Simulation summary

## Mo₄NbTaP₆ [Cm], -4.5% biaxial strain in the (100) plane, other dimensions held
PET-OMAD-S (machine-learned potential) results
strain energy per atom: 107.8 meV atom⁻¹
average of the two in-plane principal stresses (tension taken as positive): -29.43 GPa

## TiO2 [P41212], at 6 GPa
DFT (LDA) results
atomic volume: 10.7 Å^3/atom
measured: TiO2 (P42/mnm) at ambient pressure: volume 10.41 Å³/atom (diffraction)

## Ba2NiWO6 [Fm-3m]
DFT-PBEsol results
volumetric mass density: 7.844 g cm⁻³
average nearest-neighbour interatomic distance: 2.132 Å
cell parameter a: 8.038 Å
mean bond length between the Ba site and its 12 nearest neighbours: 2.843 Å
measured: a = 8.06 Å (powder, diffraction)

## CsCl-type LuHg [Pm-3m]
DFT-r2SCAN results
DOS near E_F (about ±0.2 eV): 0.571 states/eV per atom
mean Fermi speed: 6.311 10⁵ m/s

## 51R-SiC [R3m], +1.5% uniaxial strain along [0001]
DFT-r2SCAN results
electron effective mass: 0.48 m_e
measured: unstrained SiC (phase not stated): electron mass 0.6 m_e

## HfZr2TiO8 [C222], +1.6% uniaxial strain along [001], other dimensions held
PBEsol0 results
calculated minimum vertical band gap: 5.224 eV

## Pd₃Co₃Fe₂ [P-4m2]
EAM (force field) results
incompressibility: 177 GPa

## ZrHf₃O₈ [P-42m], -2% uniaxial strain along [001]
DFT (LDA) results
remark: doubtful
directionally averaged hole effective mass (harmonic mean): 1.528 m_e